Computed values

DFT-LDA gives Na2Li2SnO4 (space group C2/m) (uniaxially strained by -1.5% along [100]) an energy relative to the unstrained cell of 0.873 meV/atom and a uniaxial stress, positive in tension of -1.591 GPa.
DFT (PBEsol) gives WAlO4 (space group P2_1/c) a volume of 10.1 Å³/atom. In experiments on WAlO4 (C2/m), the volume is 9.78 Å³/atom (diffraction).
DFT (r2SCAN) predicts that Zr3Li3Cu2 (space group P-62m) has an energy of formation of 0.15 eV/atom.
DFT (PBEsol) predicts that Ga7P3As2Sb2 (space group R3m) (+1.2% shear strain between [11-20] and [0001]) has an energy relative to the unstrained cell of 0.374 meV/atom and a shear stress of 0.432 GPa.
hybrid DFT (HSE06) predicts that MoGeP (space group P4/nmm) has an energy of formation of -0.07 eV/atom.
DFT (PBEsol) predicts that Sn2HfSiO8 (space group Imm2) has a lowest optical phonon at the zone centre (negative if imaginary) of 61.55 cm⁻¹, a mean electronic relative permittivity of 4.490, a mean lattice thermal conductivity at 300 K of 12.20 W/(m K), a mean lattice thermal conductivity at 300 K with a single isotope of each element of 12.38 W/(m K) and a long-wavelength refractive index (mean over directions) of 2.119.
SevenNet-0 (machine-learned potential) gives ordered In0.5Ga0.5As0.5Sb0.5 (space group P4mm) a volume of 26.9 Å³/atom.
DFT (PBEsol) predicts that Pd2In3 (space group P-3m1) (biaxial ε_∥ = -1.6%, (0001) plane) has a lowest optical phonon at the zone centre (negative if imaginary) of 95.82 cm⁻¹.
DFT (PBEsol) predicts that ordered Cs0.5Rb0.5MgP (space group P4mm) has a bulk modulus of 24 GPa.
PET-OMAD-S (machine-learned potential) gives MgRh5 (space group R32) a volume of 13.7 Å³/atom.
DFT (r2SCAN) predicts that Zn4SSe2Te (space group I-42m) (-3% uniaxial strain along [001]) has a lowest optical phonon at the zone centre (negative if imaginary) of 70.57 cm⁻¹, a mean electronic relative permittivity of 6.598 and a long-wavelength refractive index (mean over directions) of 2.569.
HSE12s gives V2Fe (space group Cmcm) a calculated band gap of 0.00 eV.